Computed values

r2SCAN0 run on half-Heusler yttrium platinum antimonide, -2.25% uniaxial strain along [111] finished: calculated energy gap = 1.45 eV [lab value: unstrained YPtSb (F-43m): band gap = 0.16 eV (high-temperature resistivity)]
HSE12 run on rock-salt cadmium selenide, -1% biaxial strain in the (001) plane (remark: doubtful) finished: calculated energy gap = 0.74 eV [lab value: unstrained CdSe (hexagonal, P63mc): band gap = 1.7 eV]
DFT-HSE06 run on AlNbO4 in Pnc2, +0.8% uniaxial strain along [100] finished: calculated energy gap = 4.74 eV
r2SCAN0 run on BaCdBO3F in P-6, on the lattice of BaZnBO3F finished: calculated energy gap = 5.55 eV
PBE0 run on trigonal ordered Sc0.5Al0.5N in No. 156, at 5 GPa finished: calculated energy gap = 5.25 eV
r2SCAN+SOC run on cubic ZnPd2Cu in No. 225, -0.8% biaxial strain in the (110) plane finished: calculated energy gap = 0.00 eV
r2SCAN+SOC run on MnCu2Al in Fm-3m, on the lattice of MnNi2Al finished: calculated energy gap = 0.00 eV [lab value: unstrained MnCu2Al (Heusler, Fm-3m): band gap = 0 eV (metallic, no gap)]
HISS run on tetragonal cesium lead tribromide in No. 140 finished: calculated energy gap = 2.68 eV
optB88-vdW run on YZrSn in P4/nmm finished: calculated energy gap = 0.00 eV
DFT-PBEsol run on trigonal AlB2P3 in No. 156, on the lattice of AlB2As3 finished: calculated energy gap = 0.57 eV
DFT-HSE06 run on Ge2Si2C in R3m, -1.2% biaxial strain in the (0001) plane finished: calculated energy gap = 0.00 eV
LDA+U run on triclinic Cs3CuF6 in No. 2, at 2 GPa finished: calculated energy gap = 1.51 eV